Simulation summary

rock salt MgO by DFT-PBEsol => electron band mass 0.34 m0
Ag1 Bi1 S2 (R-3m) by GLLB-SC => electron band mass 0.30 m0
wurtzite AlN, -1% (0001) biaxial strain by DFT-r2SCAN => electron band mass 0.32 m0
Ca1 Cd2 P2 (P-3m1), fixed CaZn2P2 cell by revPBE => electron band mass 0.46 m0
InGaAlP3 (P3m1), +0.8% uniaxial strain along [0001] by DFT-PBE => electron band mass 0.12 m0
tetragonal rutile SnO2 by TPSS => electron band mass 0.18 m0 [expt.: electron mass 0.3 m_e (density-of-states)]
ordered Sc0.5In0.5N (R-3m) by DFT-PBEsol => electron band mass 0.69 m0
wurtzite AlSb by DFT-PBE => electron band mass 0.15 m0 [expt.: AlSb (F-43m): electron mass 0.3 m_e (optical)]
calcite-type GaBO3 by DFT-r2SCAN => electron band mass 0.56 m0
cubic Rb2S, under an applied pressure of 2 GPa by r²SCAN+rVV10 => electron band mass 0.35 m0
zinc-blende BP (F-43m) by r²SCAN+D4 => electron band mass 0.30 m0 [expt.: electron mass 0.67 m_e (zincblende, 300 K)]
Al1 Cu3 In2 O6 (C2/m) by revPBE+D3 => electron band mass 0.50 m0
As3 B1 Ga1 In1 (Imm2) by DFT-r2SCAN (remark: doubtful: the gap is so narrow that the bands may be inverted) => electron band mass 0.06 m0
InAl2N3 (I-4m2), -3% biaxial strain in the (001) plane by optB88-vdW => electron band mass 0.22 m0
C2 Hf1 Si1 (R3m), +1.2% (0001) biaxial strain by DFT-r2SCAN (remark: doubtful) => electron band mass 0.52 m0
La2 O2 Se1 (P-3m1), uniaxial strain ∥ [0001]: +0.75% by DFT-PBEsol (remark: doubtful) => electron band mass 0.86 m0
wurtzite ZnO (P63mc) by DFT-PBE => electron band mass 0.13 m0 [expt.: electron mass 0.3 m_e]
S1 Sr1 (Fm-3m), fixed BaS cell by DFT (LDA) => electron band mass 0.46 m0
Ag1 F1 Sr1 Te1 (P4/nmm), fixed BaAgTeF cell by DFT-PBEsol => electron band mass 0.18 m0
ordered Ga0.5Al0.5P (P-4m2) by DFT-PBEsol (remark: doubtful) => electron band mass 0.41 m0
Be1 Li1 Sb1 (P4/nmm) by AM05 (remark: doubtful) => electron band mass 0.30 m0
sphalerite-type CdSe, uniaxial strain ∥ [001]: -1.6% by DFT-PBEsol => electron band mass 0.05 m0 [expt.: CdSe (F-43m): electron mass 0.119 m_e (film, doped, 10.5 nm, 4.2 K, cyclotron resonance)]
MgZnO2 (P3m1), +4.5% uniaxial strain along [0001], other dimensions held by DFT-r2SCAN => electron band mass 0.28 m0
ZrSiC2 (R3m) by DFT-PBEsol => electron band mass 0.49 m0